Calculated properties

With GGA-PBE, we obtain for a substitutional indium impurity at the tin site (site 2 of 2) in AgCuNiSn (#25) (25% In) an electronic DOS in a window of about ±0.4 eV centered on the Fermi energy of 0.439 states/eV per atom.
With GGA-PBEsol, we obtain for a (100)-oriented LaScGe surface (#139) (8.6 Å film) a γ<sub>surf</sub> of 1.23 J/m².
With GGA-PBE, we obtain for the (110) surface of half-Heusler NiMnSb (F-43m) (4.2 Å film) (remark: doubtful: the average over energy may be far from the value at the Fermi level itself, and can even change the other way) a spin polarisation in the vicinity of the Fermi level of 66.17 %.
Calculations on a (010)-oriented Ga<sub>3</sub>As<sub>2</sub>Sb surface (#44) (6.3 Å film) with LDA yield an EA of 4.72 eV.
Calculations on a sheet of 1T-SnSe<sub>2</sub> (#164) (1 layer) with PBE+D3(BJ) yield an EA of 5.19 eV. As measured, SnSe2 (P-3m1) has an electron affinity of 5.18 eV (n-type).
Calculations on HgSnN2 (R3m) with MACE-MPA-0 (machine-learned potential) yield a formation energy per atom of 0.69 eV atom⁻¹.
Calculations on a (110)-oriented CoPd<sub>2</sub>Ni surface (#25) (10.6 Å film) with GGA-PBEsol yield a work function of 5.15 eV.
Calculations on a substitutional boron impurity at the zinc site (site 2 of 6) in Zn<sub>6</sub>S<sub>5</sub>Se (#156) (1 in 18) with GGA-PBE yield a calculated largest energy gap near the Fermi level of 1.183 eV and a calculated E<sub>gap</sub> (HOMO-LUMO) of 0.000 eV.
Calculations on a (11-20)-oriented VMoN<sub>2</sub> surface (#187) (6.9 Å film) with r²SCAN (remark: doubtful: it includes the strain energy of another functional's geometry) yield a γ<sub>surf</sub> of 2.65 J/m².
Calculations on ScAl2InO6 (R3) with GGA-PBEsol yield a bulk modulus K of 186 GPa.
Calculations on a (001)-oriented rock-salt TiC surface (#225) (6.4 Å film) with r²SCAN (remark: doubtful) yield a work function of 4.37 eV. Experiment gives it a work function of 3.8 eV ((001) face, experiment quoted from Oshima et al.).
Calculations on the (111) surface of antifluorite Rb2S (Fm-3m) (9.0 Å film) with r²SCAN yield a calculated bandgap of 2.20 eV.
With HSE06@PBE, we obtain for a (11-20)-oriented GaAlPSb surface (#160) (8.3 Å film) an ionisation energy of 5.29 eV.
Calculations on RbZn<sub>4</sub>As<sub>3</sub> (#123) with SCAN yield a calculated E<sub>gap</sub> (HOMO-LUMO) of 0.153 eV.
With WC, we obtain for a (010)-oriented surface of löllingite (FeAs<sub>2</sub>) (9.0 Å film) (remark: doubtful) a work function of 4.97 eV.
With PET-OMat-S+D3(BJ) (machine-learned potential), we obtain for a sheet of BiVC<sub>2</sub> (#186) (1 layer) a formation energy per atom of 1.06 eV atom⁻¹.
Calculations on the (110) surface of WMoGe2Si2 (C2/m) (6.1 Å film) with GGA-PBE yield an average nearest-neighbor distance of 2.575 Å, a film thickness t from the outermost nuclear positions of 5.069 Å and a minimum nearest-neighbour distance of 2.525 Å.
With SevenNet-l3i5 (machine-learned potential), we obtain for CdGeN2 (R3m) a single-crystal elastic constant C44 of 43.82 GPa, a Poisson's ratio (Voigt–Reuss–Hill average) of 0.340, an isotropic aggregate V<sub>P</sub> of 5.445 km s⁻¹, a polycrystalline transverse sound velocity of 2.684 km s⁻¹ and an elastic Debye temperature θ<sub>D</sub> of 372.5 K.
With PBE+D3(BJ), we obtain for a sheet of ZrSnSe<sub>4</sub> (#10) (2 layers) an average nearest-neighbor distance of 2.690 Å, a thickness t measured between outermost atomic centres of 9.294 Å and an avg. interlayer spacing of 6.085 Å.
Calculations on a sheet of MoReS<sub>2</sub>Te<sub>2</sub> (#8) (2 layers) with PBE+rVV10L (remark: doubtful) yield a work function of 3.92 eV.
Calculations on neutral beryllium on the silicon site in Be<sub>2</sub>YNbSi<sub>2</sub> (#164) (24-atom cell, from the pure elements) with r²SCAN yield a ΔE<sub>f</sub> of 1.08 eV.
With MACE-MPA-0 (machine-learned potential), we obtain for MgHgSi2S6 (R3) a G<sub>VRH</sub> of 29.82 GPa, a Hill Young's modulus E<sub>H</sub> of 77.91 GPa, a single-crystal elastic constant C11 of 167.3 GPa, a single-crystal elastic constant C12 of 75.37 GPa, a single-crystal elastic constant C13 of 26.54 GPa and a single-crystal elastic constant C33 of 77.55 GPa.
With WC, we obtain for a substitutional cadmium impurity at the zinc site (site 1 of 2) in 4H-ZnS (1 in 16) (remark: doubtful: it includes the strain energy of another functional's geometry) a ΔE<sub>sub</sub> of 0.56 eV.
With SevenNet-l3i5+D3(BJ) (machine-learned potential), we obtain for Bi<sub>3</sub>SbSeTe<sub>5</sub> (#8) (remark: without LO-TO splitting) a highest phonon wavenumber at q = 0 (without LO–TO splitting) of 156 cm^-1.
Calculations on a (110)-oriented B2 LuAu surface (#221) (7.4 Å film) with PET-OMat-S (machine-learned potential) yield a γ<sub>surf</sub> of 0.97 J/m².
With HSEsol, we obtain for a (11-20)-oriented Al<sub>4</sub>PAs<sub>2</sub>Sb surface (#160) (6.1 Å film) (remark: doubtful: the step to a band edge, which was taken from another method's bands, may not hold here) a calculated minimum direct energy gap of 0.610 eV.
With GGA-PBE, we obtain for the (100) surface of SnGeO4 (Cmmm) (16.3 Å film) an EA of 7.28 eV.
Calculations on InAl2GaO6 (Cm) with PBE0@PBE yield a calculated bandgap of 5.33 eV.
With PBE+D3(BJ), we obtain for a (11-20)-oriented Ga<sub>2</sub>AlAs<sub>3</sub> surface (#156) (4.0 Å film) an EA of 3.67 eV.
With LDA, we obtain for a (001)-oriented Pt2Mo-type VNi<sub>2</sub> surface (#71) (14.8 Å film) a γ<sub>surf</sub> of 3.25 J/m².
Calculations on a (100)-oriented orthorhombic OsB<sub>2</sub> surface (#59) (8.7 Å film) with GGA-PBEsol yield a work function of 5.13 eV.
Calculations on a (010)-oriented BiSb<sub>3</sub>SeTe<sub>5</sub> surface (#8) (4.3 Å film) with r²SCAN (remark: doubtful: it includes the strain energy of another functional's geometry) yield a γ<sub>surf</sub> of 0.15 J/m².